Calculations on Pb2LaNbO6 in Pmm2 with PBE0@PBE yield a computed minimum vertical band gap of 3.809 eV.

With revPBE, we obtain for α-NaVO3 in C2/c (+1% biaxial strain in the (001) plane) a computed minimum vertical band gap of 3.232 eV. Experimentally, unstrained NaVO3 (C2/c) has a band gap of 3.1 eV (powder, 295 K, diffuse reflectance).

With PET-OMAD-S+D3(BJ) (machine-learned potential), we obtain for zinkosite (O4SZn) (uniaxial strain ∥ [010]: +1.6%) a mean atomic volume of 11.3 A^3/atom. In the lab, unstrained O4SZn (Pnma) shows a volume of 11.55 Å³/atom (diffraction).

With PBE+U, we obtain for CoBi2MnO6 in C2/c a max. atomic spin moment ms of 3.310 Bohr magnetons.